Calculated properties

When LaCoO3 (R-3c) is measured, the density is 7280 kg/m³, or 7.28 g/cm³ (298 K, from lattice constants). With PBE, we obtain for LaCoO3 [Imma] (no spin) a lattice constant a of 5.383 Å, a lattice constant b of 7.645 Å, a lattice constant c of 5.511 Å, a density of 7.200 g/cm³ and a mean distance to the nearest neighbour of 2.038 Å.
Calculations on GdNi [Cmcm, No. 63] (-1.2% [001] uniaxial strain) with PBE yield a longest distance from Gd to its first shell of neighbours of 3.021 Å and a mean transverse strain of 0.533 %.
With PBE, we obtain for Sc<sub>2</sub>GeSiO<sub>7</sub> [Cm, No. 8] a lattice constant a of 6.569 Å, a lattice constant b of 8.702 Å, a lattice constant c of 4.863 Å, a density of 3.707 g/cm³, a mean distance to the nearest neighbour of 1.764 Å and a β of the conventional cell of 102.8 °.
Measurements on unstrained LaAlO3 (R-3c) find a volume of 11.05 Å³/atom (diffraction). Calculations on rhombohedral LAO (+1.6% [1-100] uniaxial strain) with LDA yield a volume of 11 Å³/atom.